Computed values

| compound | symmetry | case | theory | volume [Å³ per atom] | experimental value |
|---|---|---|---|---|---|
| BaZnO2 (barium zincate) | Cmcm | (001) in-plane biaxial strain of -1% | hybrid DFT (HSE06) | 15 | unstrained BaZnO2 (P3121): volume = 17.00 Å³/atom (diffraction) |
| AlGaIn2Sb4 | Amm2 | - | r²SCAN+D3(BJ)-ATM | 32 | - |
| GaN (gallium nitride) | R3m | P = 2.5 GPa | GFN1-xTB (tight binding) | 13 | GaN (P63mc) at ambient pressure: volume = 11.52 Å³/atom (diffraction) |
| MoNb2Ta | Immm | - | DFT-PBEsol | 17 | - |
| Cd3Hg2S4Te | Imm2 | at 1 GPa | DFT (r2SCAN) | 27 | - |
| AlGaP2 | R3m | (0001) in-plane biaxial strain of +1.5% | hybrid DFT (HSE06) | 21 | - |
| AuIrSn4 | P4/mmm | - | DFT (r2SCAN) | 23 | - |
| CuNa2O2Rb | I4mm | - | PET-MAD-S 1.6+D3(BJ) (machine-learned potential) | 17 | - |